| compound | space group | case | functional | remark | result | experimental value |
|---|---|---|---|---|---|---|
| BaSm₂ZnO₅ | Pnma, orthorhombic | - | r2SCAN0 | - | lattice constant a 12.509 Å; lattice constant b 5.782 Å; lattice constant c 7.182 Å | a = 12.592, b = 5.815, c = 7.207 Å (diffraction, on the paper's own axes) |
| FeB-type YNi | Pnma | - | DFT-PBEsol | - | formation energy -0.42 eV per atom | - |
| kotoite (Mg₃(BO₃)₂) | - | - | PBE+D3 | - | lattice constant a 4.511 Å; lattice constant b 5.402 Å; lattice constant c 8.433 Å | a = 4.497, b = 5.398, c = 8.416 Å (diffraction, on the paper's own axes) |
| MnP-type IrSi | Pnma | - | RPBE | - | lattice constant a 5.596 Å; lattice constant b 3.289 Å; lattice constant c 6.338 Å | a = 5.546 Å (powder, on the paper's own axes) |
| Li2PbGeS4 | I-42m | - | HSE06+D3 | - | calculated least direct gap 3.11 eV | - |
| AlV₄S₈ | F-43m, cubic | - | SCAN | - | lattice constant a 9.679 Å | a = 9.688 Å (single crystal, single-crystal X-ray diffraction) |
| AlCl₃ | C2/m, monoclinic | - | DFT (r2SCAN) | - | calculated band gap 5.99 eV | - |
| Cu2MnAl Heusler alloy | Fm-3m | - | BLYP | - | net magnetic moment 0.87 μB per atom | saturation moment per atom 1.03 μB (L2_1) |
| rock-salt ThS | - | - | vdW-DF-cx | - | volume 22.8 Å³ per atom | volume 22.93 Å³/atom (diffraction) |
| rock-salt RbBr | - | r2SCAN+rVV10 optimized structure | r2SCAN+rVV10 with independent particles and HSE06's gap, where absorption reaches 1 per μm | - | calculated optical gap 5.54 eV | band gap 7.7 eV (single crystal) |
| monazite-type SrSeO₄ | - | - | hybrid DFT (HSE06) | - | formation energy -1.73 eV per atom | formation enthalpy -1143 kJ/mol (298 K) |
| monazite NdPO₄ | - | - | B3LYP | 4f levels left out | calculated band gap 7.68 eV | - |
| Zn3In2S6 | P3m1 | - | B3LYP | - | calculated band gap 0.68 eV | band gap 2.8 eV (optical absorption) |
| Ca₂N | R-3m, rhombohedral | - | rVV10, Reuss's bound, as under hydrostatic pressure | - | bulk modulus 33 GPa | bulk modulus 45 GPa (synchrotron powder XRD in a diamond-anvil cell at room temperature) |
| zinc-blende BP | - | - | HSE06+D3 | - | formation energy -0.54 eV per atom | formation enthalpy -29 kcal/mol, or -0.629 eV/atom (cubic, 295 K, from violet phosphorus) |
| Ba2GdInSe5 | Cmc21 | - | revPBE+D3 | - | lattice constant a 4.264 Å; lattice constant b 18.590 Å; lattice constant c 13.195 Å | a = 4.269, b = 18.79, c = 13.269 Å (153 K, diffraction, on the paper's own axes) |